crystal & symmetry & theory & formation energy [eV/atom] & observed \\
\hline
matlockite-type lead bromide fluoride & - & r2SCANh & -1.87 & - \\
Th₃N₄ (trithorium tetranitride) & R3̄m, no. 166 & vdW-DF3-opt2 & -1.79 & formation enthalpy = -1290 kJ/mol (298 K) \\
defect chalcopyrite cadmium gallium sulfide & - & vdW-DF2 & -0.74 & - \\
CdYCsSe₃ & Cmcm, no. 63 & revTPSS & -1.45 & - \\
chalcopyrite lithium gallium ditelluride & I4̄2d, no. 122 & B3LYP & -0.82 & - \\
rutile FeF2 & P42/mnm & BEEF-vdW & -2.12 & formation enthalpy = -686 kJ/mol \\
fluorite calcium difluoride & - & r²SCAN & -4.25 & formation enthalpy = -1219.6 kJ/mol (fluorite, 298 K) \\
monoclinic GaTe & C2/m & r2SCANh & -0.48 & formation enthalpy = -78 kJ/mol (298 K, calorimetry) \\
Ni₃Ta & P2₁/m, no. 11 & PBE & -0.37 & - \\
Heusler MnRu₂Ge & - & rev-vdW-DF2 & -0.23 & - \\
iridarsenite (iridium diarsenide) & - & HSE06, corrected for spin-orbit coupling & -0.64 & - \\
L12 In₃Tm & - & MS2 & -0.42 & - \\
Co3Al2Si3O12 & Ia-3d & optB88-vdW & -2.39 & - \\
Tl₆SI₄ & P4/mnc, no. 128 & rVV10 & -0.58 & formation enthalpy = -595 kJ/mol (at 298 K, by electromotive force measurements) \\
Ga₂EuSe₄ & Fddd, no. 70 & rVV10 & -0.99 & - \\
Co2TiSi & Fm-3m & BEEF-vdW, with its ensemble's spread & -0.65 & formation enthalpy = -245 kJ/mol (give or take 0.018, at 298 K, by direct synthesis calorimetry) \\
Sc5Pb3 & P63/mcm & r2SCAN0 & -0.66 & formation enthalpy = -490.4 kJ/mol (high-temperature direct synthesis calorimetry) \\
tetragonal SrC2 & I4/mmm & r²SCAN & -0.13 & formation enthalpy = -18 kcal/mol (298 K) \\
ε-SnCu₃ & Cmcm, no. 63 & PBE+D3 & 0.00 & SnCu3 (ε): formation enthalpy = -31 kJ/mol (298 K) \\
Zr2Ga & I4/mcm & PBE & -0.47 & formation enthalpy = -160.2 kJ/mol (powder, high-temperature direct synthesis calorimetry) \\
Au₃Ho & Pmmn, no. 59 & PBEsol & -0.75 & - \\
Gd₅Si₃ & P6₃/mcm, no. 193 & optB86b-vdW & -0.69 & - \\
ScGdS₃ & Pnma, no. 62 & PBE+D3 & -2.12 & - \\
BaZnOS (barium zinc oxysulfide) & Cmcm, no. 63 & revPBE+D3 & -1.84 & - \\